Calculated properties

two-layer pseudowollastonite (calcium metasilicate) (space group C2/c), ε_[001] = -1.2%, uniaxial by GGA-PBEsol => mean atomic volume 13.1 A^3/atom; vs experiment: unstrained CaSiO3 (C2/c): volume 13.27 Å³/atom (diffraction)
RhRuBa2Ge2 (space group P-4m2), ε_[100] = +1%, uniaxial by SCAN+rVV10 => mean atomic volume 25.9 A^3/atom
VZr5N6 (space group P-3m1) by rMS-RPBEl (remark: not the ground state; doubtful) => mean atomic volume 11.5 A^3/atom
Ti3HfCN (space group Amm2) by GGA-PBEsol => mean atomic volume 13.2 A^3/atom
PbSn3Ca2Te6 (space group C2) by GGA-PBEsol (remark: doubtful: it relaxed to a cell whose proportions differ from the given one's by over 8%) => mean atomic volume 31.8 A^3/atom
ZrKCs2OCl5 (space group I4mm) by HSE => mean atomic volume 31.7 A^3/atom
La3YO6 (space group P3m1) by MACE-MPA-0 (machine-learned potential) => mean atomic volume 15.9 A^3/atom
TaTiLaO6 (space group P-31c), +0.5% (0001) biaxial strain by r²SCAN => mean atomic volume 13.6 A^3/atom
Be2Hg2Zn3Te7 (space group R3m) by r²SCAN => mean atomic volume 28.7 A^3/atom
Li2KRbSe2 (space group P4mm) by MS1 => mean atomic volume 25.9 A^3/atom
orthorhombic InS (space group Pnnm) by r2SCAN+D3(BJ) => mean atomic volume 23.8 A^3/atom; vs experiment: volume 23.29 Å³/atom (diffraction)
MgZnO2 (space group Pmmn), at 8 GPa by vdW-DF-C09 => mean atomic volume 9.2 A^3/atom